C₄H₃BrN₂ (#14)
functional: ωB97X
computed smallest direct gap: 9.368 eV

C₅H₅NTe₃ (#2)
functional: HSE06+D3(BJ)
computed smallest direct gap: 0.931 eV
hole mass (harmonic mean over directions): 1.069 m_e

In₂Ga₃As₂Sb₃ (#44)
functional: HSE06
computed smallest direct gap: 0.304 eV

SrCaBi₄O₈ (#8)
functional: SCAN+rVV10
computed smallest direct gap: 2.991 eV

CdBe₄S₂Se₃ (#119)
functional: LDA+U
computed smallest direct gap: 1.998 eV

CaTiCl₆ (#166)
functional: HSE06
computed smallest direct gap: 3.508 eV

KTl₂TaSe₄ (#121)
functional: GAM
computed smallest direct gap: 2.125 eV

WMo2Se2Te4 (P-6m2)
functional: HSE06
computed smallest direct gap: 0.913 eV

MgSb₂O₆ (#12)
functional: HSE06
computed smallest direct gap: 3.070 eV
median energy of the optical transitions: 10.81 eV
experimental value: MgSb2O6 (P42/mnm): optical gap 4.3 eV (powder, optical)

Tl₅Br₄I (#12)
functional: SCAN
computed smallest direct gap: 2.449 eV

CsSrCO3F (P-6m2), -3% biaxial strain in the (11-20) plane
functional: HSE06
computed smallest direct gap: 6.122 eV
energy relative to the unstrained cell: 10.02 meV/atom
mean in-plane stress, positive in tension: -2.937 GPa

HfGeSeTe₃ (#36), at 4 GPa
functional: HSE06+D3(BJ)
computed smallest direct gap: 0.682 eV

Li₂AgAsSeS₃ (#8), -1.2% biaxial strain in the (100) plane
functional: HSE06
computed smallest direct gap: 2.797 eV
energy relative to the unstrained cell: 1.580 meV/atom
mean in-plane stress, positive in tension: -0.880 GPa

Al₂B₄As₃PSb₂ (#8), -3% uniaxial strain along [010]
functional: HSE06
computed smallest direct gap: 0.862 eV
hole mass (harmonic mean over directions): 0.269 m_e
energy relative to the unstrained cell: 10.15 meV/atom
uniaxial stress, positive in tension: -6.254 GPa

Cd₆S₂Se₃Te (#6), +1.6% uniaxial strain along [001]
functional: HSE06@PBE
computed smallest direct gap: 1.011 eV

KIBr (#8)
functional: HISS
computed smallest direct gap: 2.123 eV

LiAgCrO₄ (#82)
functional: RS-DDH
computed smallest direct gap: 4.060 eV
median energy of the optical transitions: 7.601 eV

BaGa₄O₇ (#31), +1% biaxial strain in the (001) plane
functional: r2SCAN-L
computed smallest direct gap: 3.124 eV

SnGe₆Si (#38)
functional: PBEsol0
computed smallest direct gap: 0.770 eV

Hg₃Cd₅S₇Se (#156), on the lattice of Hg3Zn5S7Se
functional: HSE06
computed smallest direct gap: 1.448 eV
hole mass (harmonic mean over directions): 0.327 m_e

Ag₂AlGaSSe₃ (#1)
functional: evGW0@r2SCAN
computed smallest direct gap: 2.257 eV

C₁₀H₅Cl₂NO₂ (#2), at 1 GPa
functional: HSE06+D3
computed smallest direct gap: 3.853 eV

Kr (Fm-3m), at 8 GPa
functional: r2SCAN+D4
computed smallest direct gap: 8.749 eV
experimental value: Kr (solid, Fm-3m) at ambient pressure: band gap 11.7 eV

Ba₂CN₂H₂ (#164)
functional: AM05
computed smallest direct gap: 3.498 eV